Calculations on Ni2La3B2N3 (space group I4/mmm, no. 139) (biaxially strained by -2.4% in the (001) plane) with DFT (PBEsol) yield an average volume per atom of 13 Å³/atom. Measurements on unstrained Ni2La3B2N3 (I4/mmm) find a volume of 14.38 Å³/atom (diffraction).
With DFT (PBE), we obtain for Ag3Ta (space group Pm-3m, no. 221) (uniaxial [111] strain of -3%) an average volume per atom of 18 Å³/atom.
Calculations on AgBiSe2 (space group P4/mmm) with PET-OMat-S (machine-learned potential) yield an average volume per atom of 25 Å³/atom. Measurements on AgBiSe2 (R-3m) find a volume of 24.77 Å³/atom (diffraction).
With SevenNet-0+D3(BJ) (machine-learned potential), we obtain for HAlO2 (space group Cmc21) (+1.6% biaxial strain in the (010) plane) an average volume per atom of 8 Å³/atom. As measured, unstrained HAlO2 (Cmc21) has a volume of 8.16 Å³/atom (diffraction).
Calculations on W4S7Se (space group P3m1, no. 156) with r²SCAN+rVV10 yield an average volume per atom of 18 Å³/atom.
With CHGNet 0.3.0 (machine-learned potential), we obtain for Sn3Ti2O10 (space group Cmmm, no. 65) an average volume per atom of 12 Å³/atom.
With DFT (PBE), we obtain for Zr3SnGe4 (space group P-43m, no. 215) an average volume per atom of 30 Å³/atom.
With GFN1-xTB (tight binding), we obtain for wurtzite CuCl (space group P63mc, no. 186) (biaxially strained by -1.5% in the (0001) plane) an average volume per atom of 21 Å³/atom. Measurements on unstrained CuCl (P63mc) find a volume of 21.25 Å³/atom (diffraction).
Calculations on HfCa3CAs2 (space group P-6m2, no. 187) with DFT (PBEsol) yield an average volume per atom of 24 Å³/atom.
Calculations on Sn2Mo3Hf3 (space group R32, no. 155) (biaxially strained by -2.4% in the (11-20) plane) with DFT (PBEsol) yield an average volume per atom of 18 Å³/atom.
Calculations on PdPtSeTe (space group Pmm2) with DFT (PBEsol) yield an average volume per atom of 24 Å³/atom.
With PET-MAD-S 1.6 (machine-learned potential), we obtain for 2H-SiC (space group P63mc) an average volume per atom of 10 Å³/atom. In the lab, SiC (P63mc) shows a volume of 10.34 Å³/atom (diffraction).
Calculations on Sn3CuAu2 (space group Cm, no. 8) (biaxially strained by -3% in the (010) plane) with DFT (PBEsol) yield an average volume per atom of 21 Å³/atom.
Calculations on PdPt4 (space group C2/m, no. 12) (biaxially strained by +1% in the (001) plane) with EAM (force field) yield an average volume per atom of 15 Å³/atom.
With SevenNet-0 (machine-learned potential), we obtain for WTeO6 (space group P4/mmm) (at 5 GPa) an average volume per atom of 14 Å³/atom.
Calculations on anti-CdI2-type Ti2O (under an applied pressure of 4 GPa) with PET-OMat-S (machine-learned potential) yield an average volume per atom of 12 Å³/atom.
With DFT-LDA, we obtain for Hf2TiSiO8 (space group I-4m2) (+2% biaxial strain in the (001) plane) an average volume per atom of 11 Å³/atom.
With DFT (PBEsol), we obtain for Th2SbN2 (space group I4/mmm, no. 139) an average volume per atom of 22 Å³/atom. As measured, it has a volume of 22.25 Å³/atom (diffraction).
With r²SCAN+D3(BJ), we obtain for VGe2Sb (space group P3m1, no. 156) an average volume per atom of 23 Å³/atom.
Calculations on Cu2AgPt (space group P2/m, no. 10) with DFT (PBEsol) yield an average volume per atom of 14 Å³/atom.
Calculations on Ti2NiCoO6 (space group R3, no. 146) with rigid-ion Morse (force field) yield an average volume per atom of 10 Å³/atom.
Calculations on L10 GaTi with r2SCAN meta-GGA yield an average volume per atom of 15 Å³/atom.
Calculations on AlGa2As3 (space group I-4m2, no. 119) with GFN1-xTB (tight binding) yield an average volume per atom of 23 Å³/atom.
With PBE+D3(BJ), we obtain for MoW3Se4Te4 (space group Pmm2, no. 25) (biaxially strained by +1.5% in the (010) plane) an average volume per atom of 23 Å³/atom.
Calculations on SnNbS2Se2 (space group Cm, no. 8) with rev-vdW-DF2 yield an average volume per atom of 25 Å³/atom.
With DFT (PBEsol), we obtain for InCo6ScN2 (space group P4/mmm, no. 123) (biaxially strained by -1% in the (001) plane) an average volume per atom of 11 Å³/atom.
Calculations on Hg2Zn2SeTe3 (space group Pm) (+1% biaxial strain in the (001) plane) with DFT (PBE) yield an average volume per atom of 32 Å³/atom.
Calculations on MoWO6 (space group P4mm, no. 99) (under an applied pressure of 1.5 GPa) with DFT (PBE) yield an average volume per atom of 14 Å³/atom.
Calculations on CSiO4 (space group Cmmm) with DFT (PBE) yield an average volume per atom of 8 Å³/atom.
With DFT (PBEsol), we obtain for CdZn5SeTe5 (space group P3m1) (+2.4% biaxial strain in the (11-20) plane) an average volume per atom of 29 Å³/atom.
With PET-MAD-S 1.6 (machine-learned potential), we obtain for CdPb3Se4 (space group R-3m, no. 166) an average volume per atom of 28 Å³/atom.
With DFT (PBE), we obtain for ScYSb4 (space group Amm2, no. 38) (under an applied pressure of 1.5 GPa) an average volume per atom of 25 Å³/atom.